Within SCAN+rVV10, TiFeSi in No. 194 (remark: doubtful: it includes the strain energy of another functional's geometry) is found to have a formation energy of -0.48 eV/atom.

Within r2SCAN, YCr2Ga2 in No. 139 (remark: doubtful: it includes the strain energy of another functional's geometry) is found to have a formation energy of -0.30 eV/atom.

CdSiAs2 in Ama2 was studied in MACE-MPA-0 (machine-learned potential) (remark: without LO-TO splitting), where its highest zone-center phonon frequency equals 395 cm-1.

Within GLLB-SC, Cd3Zn3S2Se4 in No. 6 is found to have a mean electron effective mass of 0.13 m_e.

Within rMGGAC, NbO in No. 221 (+1.5% [111] uniaxial strain, lateral dimensions fixed) is found to have a density of states within about 0.2 eV of the Fermi level of 0.346 states/eV per atom.

MgMn2O4 in No. 63 was studied in PBEsol+DMFT, where its largest lasting moment of a d shell in the paramagnet equals 3.892 μB and its largest instantaneous moment of a d shell equals 3.974 μB.

Zn5OTe4 in I-4 was studied in SevenNet-0 (machine-learned potential), where its lowest optical phonon at the zone centre (negative if imaginary) equals 47.44 cm⁻¹.

Within DD-r2SCANH, C4H21NO6 in No. 11 (P = 2 GPa) is found to have a calculated band gap of 8.82 eV.

Within GW (G0W0@r2SCAN), CuFeBr2I2 in P1 is found to have a calculated band gap of 1.94 eV.

Within r2SCAN, Co6Ag2FeNi in No. 38 is found to have a net magnetic moment of 1.48 μB/atom.

ordered Nb2MoSi1.5Ge0.5 in No. 38 was studied in r2SCAN, where its volume equals 15.5 Å³/atom.

BaAl2ZrO6 in No. 155 (P = 3 GPa) was studied in r2SCAN, where its mean electron effective mass equals 1.54 m_e.

WMo2TaO8 in No. 10 was studied in PET-MAD-S 1.6 (machine-learned potential), where its lowest optical phonon at the zone centre (negative if imaginary) equals 85.11 cm⁻¹.

SrGe2I6 in No. 12 ((001)-plane biaxial strain: -2%) was studied in r2SCAN+rVV10, where its volume equals 38.6 Å³/atom.

Within GW (G0W0@r2SCAN), Bi6S2Te7 in C2/m (-4.5% biaxial strain in the (100) plane) is found to have a calculated smallest direct gap of 1.002 eV.

Within HSE06, IrSbP in No. 14 is found to have a shortest distance from Ir to its first shell of neighbours of 2.346 Å and a longest distance from Ir to its first shell of neighbours of 2.823 Å.

Ti2Si2O7 in C2/m (+2.25% uniaxial strain along [010]) was studied in PBEsol, where its lattice constant a equals 6.309 Å, its lattice constant b equals 8.256 Å, its lattice constant c equals 4.749 Å, its density equals 3.623 g/cm³, its mean distance to the nearest neighbour equals 1.702 Å and its shortest distance from Ti to its first shell of neighbours equals 2.025 Å.

ordered Pb2SnSe2.5Te0.5 in No. 156 (strained +2.4% in shear between [1-100] and [11-20]) was studied in PET-OMAD-S (machine-learned potential), where its energy relative to the unstrained cell equals 1.317 meV/atom and its shear stress equals 0.618 GPa.

Within PET-MAD-S 1.6 (machine-learned potential), Sc7Ge2Te2 in No. 44 is found to have a shear modulus (Hill average) of 40.05 GPa, a Young's modulus (Hill average) of 101.4 GPa, a Poisson's ratio (Hill average) of 0.266, a longitudinal speed of sound in a polycrystal of 5.103 km/s, a transverse speed of sound in a polycrystal of 2.880 km/s and an elastic Debye temperature of 338.6 K.

Ga2SbAs in Pmn21 was studied in PBEsol, where its volume equals 25.5 Å³/atom.

TiPtRu2Si4 in No. 6 was studied in LDA, where its density of states within about 0.2 eV of the Fermi level equals 0.314 states/eV per atom.

Gd2Rh3Al in No. 166 (P = 2.5 GPa) was studied in PBEsol, where its density of states within about 0.2 eV of the Fermi level equals 0.454 states/eV per atom, its spin polarisation near the Fermi level equals -0.94 % and its largest spin moment on one atom equals 6.806 μB.

rock-salt TaC in No. 225 was studied in TPSS, where its volume equals 11.2 Å³/atom. As measured, TaC (Fm-3m) has a volume of 11.04 Å³/atom (diffraction).

Within HSE06, RbBrCl2 in No. 166 ((0001)-plane biaxial strain: +1%) is found to have a volume of 32.7 Å³/atom.